Simulation summary

PET-OMat-S (machine-learned potential) gives substitutional B on the N site (B(N)) in In₂NSr₄ (I4₁/amd, #141) (1 in every 4 substituted) an energy of substitution of 4.07 eV.
r2SCAN+SOC predicts that the (10-10) surface of HfMo2N3 (P6322) (13.0 Å film) (remark: doubtful: it includes the strain energy of another functional's geometry) has a specific surface energy of 2.46 J/m².
HSE predicts that Zr6C4NO (C2/m) has a cell volume per atom of 12.6 A^3/atom.
HSEsol gives a (001)-oriented InO₄Ru surface (P2/c, #13) (t_film = 10.4 Å) (remark: not the ground state) a valence band maximum below the vacuum level of 6.76 eV.
r2SCAN+SOC predicts that a neutral Ag vacancy defect (Vac(Ag)) in Ag₂Au₉Sn (P4/mmm, #123) (24-atom simulation cell, with respect to the elemental phases) has a ΔEf of 0.67 eV.
HSE gives a neutral O vacancy (site 8 of 8) in SrUSe2O8 (P-1) (24-atom cell) a calculated largest eigenvalue gap in the neighborhood of the Fermi level of 1.959 eV and a calculated occupied-unoccupied gap of 1.757 eV.
HSE predicts that Ba₂O₆SnZr (Fm-3m, #225) has a ρ of 6.721 g/cm³, an average nearest-neighbor distance of 2.244 Å, an a of 8.310 Å, a mean bond length at the Zr site for 6-fold coordination of 2.087 Å and a mean bond length at the Sn site for 6-fold coordination of 2.068 Å.
When AgGaSe2 (I-42d) is measured, the volume is 24.42 Å³/atom (diffraction). r²SCAN predicts that orthorhombic AgGaSe₂ has a cell volume per atom of 25.0 A^3/atom.